* BaPbHgO2Br2 (Cm), (010) surface, 8.2 Å film: HISS+SOC calculated lowest direct band-gap energy E_dir 4.141 eV
* Cu2GeSe3 (Cmc21), (110) surface, 11.7 Å film: r²SCAN calculated lowest direct band-gap energy E_dir 0.630 eV [lab value: bulk Cu2GeSe3 (Imm2): band gap 0.78 eV (direct)]
* ZrTiO4 (P-421m), (100) surface, 7.1 Å film: HSE calculated lowest direct band-gap energy E_dir 4.339 eV [lab value: bulk ZrTiO4 (alloy, Pbcn): band gap 3.65 eV (diffuse reflectance at room temperature)]
* (11-20)-oriented CdInPSe surface (#160), 10.5-Å-thick slab: vdW-DF calculated lowest direct band-gap energy E_dir 1.291 eV
* MoO4Zn (#14): HSE12 calculated lowest direct band-gap energy E_dir 6.458 eV [lab value: MoO4Zn (P2/c): band gap 3.17 eV (powder, diffuse reflectance)]
* MoTe2 (#187): GLLB-SC calculated lowest direct band-gap energy E_dir 1.385 eV [lab value: MoTe2 (P63/mmc): smallest direct gap 1.03 eV (room-temperature photoluminescence)]
* (11-20)-oriented AcNaPo2 surface (#166), 9.6-Å-thick slab: HSE calculated lowest direct band-gap energy E_dir 1.984 eV
* (110)-oriented ordered InAs0.5Sb0.5 surface (#26), 7.7-Å-thick slab: GGA-PBEsol calculated lowest direct band-gap energy E_dir 0.779 eV [lab value: InAs0.5Sb0.5 (alloy, zinc blende, F-43m): band gap 0.11 eV (film, 5 K, magneto-infrared transmission)]
* Cd2H2O3 (#164), two-dimensional crystal, number of layers: 1: evGW0@r2SCAN calculated lowest direct band-gap energy E_dir 3.269 eV
* (010)-oriented O3PbS surface (#11), 10.6-Å-thick slab: revTPSS calculated lowest direct band-gap energy E_dir 3.255 eV
* (001)-oriented KO3Tc surface (#11), 6.5-Å-thick slab: HISS calculated lowest direct band-gap energy E_dir 3.625 eV
* PtSSi, slab model of the (100) surface, thickness ~9 Å, O replacing the outermost S atoms: HSE calculated lowest direct band-gap energy E_dir 1.002 eV
* As2Se3 (#164), two-dimensional crystal, number of layers: 1: HISS calculated lowest direct band-gap energy E_dir 1.624 eV, harmonic average of the effective mass of holes over crystal directions 0.463 m0 [lab value: bulk As2Se3 (phase not stated): smallest direct gap 2.2 eV (single crystal, optical absorption and photoconduction)]
* (11-20)-oriented CGe3Si2 surface (#156), 7.3-Å-thick slab: r²SCAN (remark: doubtful: the gap is so narrow that the bands may be crossed or inverted) calculated lowest direct band-gap energy E_dir 0.177 eV
* AsNaS2 (#15): HSE03 calculated lowest direct band-gap energy E_dir 2.063 eV, harmonic average of the effective mass of holes over crystal directions 0.937 m0 [lab value: AsNaS2 (P21/c): band gap 2.23 eV]
* ordered Ge0.25Si0.75 (#59): HSE calculated lowest direct band-gap energy E_dir 1.229 eV
* (11-20)-oriented Cd2Se3Zn surface (#156), 8.4-Å-thick slab: HISS calculated lowest direct band-gap energy E_dir 2.752 eV [lab value: bulk Cd2Se3Zn (alloy, P63mc): band gap 1.99 eV (295 K, photoluminescence)]
* CaO3Sn, slab model of the (110) surface, thickness t ≈ 12 Å (ordered-cell indices), Pb substitution at the outermost Ca sites: HSE calculated lowest direct band-gap energy E_dir 3.584 eV
* Ge2PtSe2Te2 (#12): HSE06+D3 calculated lowest direct band-gap energy E_dir 0.702 eV
* (100)-oriented Ca2O4Pt surface (#55), 14.3-Å-thick slab: HSE calculated lowest direct band-gap energy E_dir 1.703 eV
* Pt4S3Se3Te2 (Cm), sheet, 2 layers: HSE06+D3(BJ) calculated lowest direct band-gap energy E_dir 0.762 eV
* Cl2CsCu2I (#11): HSE12s calculated lowest direct band-gap energy E_dir 3.795 eV
* ClCsF (#139): vdW-DF2 calculated lowest direct band-gap energy E_dir 3.378 eV
* AgGaOS (P21/c), (110) surface, 9.2 Å film: LDA calculated lowest direct band-gap energy E_dir 1.627 eV